Calculated properties

HSE03 predicts that a (110)-oriented NaCl-type tin selenide surface (t_film = 8.4 Å) has an EA of 3.74 eV. In experiments on SnSe (orthorhombic (GeS-type, Pnma)), the electron affinity is 4.03 eV ((100) face, photoemission plus optical absorption).
r²SCAN+rVV10 predicts that a (0001)-oriented AlP₃ surface in #166 (t_film = 9.1 Å) has an EA of 5.11 eV.
r²SCAN gives the (110) surface of B2CS in I-42d (10.2 Å film) an EA of 4.33 eV.
GGA-PBEsol predicts that a (010)-oriented PbSnS₃ surface in #62 (t_film = 7.8 Å) has an EA of 3.93 eV.
HSE gives a thin (100)-oriented layer of BaZrN₂ (~10 Å thick, outermost Ba replaced by Ca) an EA of 1.51 eV.
GGA-PBEsol gives a (112̄0)-oriented AlBN₂ surface in #160 (t_film = 7.1 Å) an EA of 2.88 eV.
vdW-DF3-opt2 predicts that a nanosheet of thallium oxychloride in #59 (3 monolayers) has an EA of 6.73 eV.
r²SCAN+D3(BJ)-ATM gives the (11-20) surface of Sr2YSbO6 in R-3 (5.9 Å film) an EA of 2.73 eV.
HSEsol predicts that a (110)-oriented BaAs₂Te₂Se₆ surface in #2 (t_film = 8.6 Å) has an EA of 3.63 eV.
HSE predicts that a (100)-oriented ordered Hg₀.₄Zn₀.₆S surface in #44 (t_film = 3.9 Å) has an EA of 3.54 eV.
GGA-PBEsol predicts that the (010) surface of CdSiPAs in Cc (8.1 Å film) has an EA of 4.40 eV.
GGA-PBEsol gives the (010) surface of CsGaCl3 in P-1 (13.3 Å film) an EA of 2.11 eV.